Simulation summary

lithium manganese(III) oxide (LiMnO2) (space group R3m, No. 160) by DFT (PBE) (remark: not the ground state) => formation energy -1.72 eV/atom [experiment: LiMnO2 (Pmmn): formation enthalpy -839.4 kJ/mol (powder, 300 K)]
C1 Ge1 O4 (space group C2, No. 5) by SevenNet-0 (machine-learned potential) => formation energy -1.30 eV/atom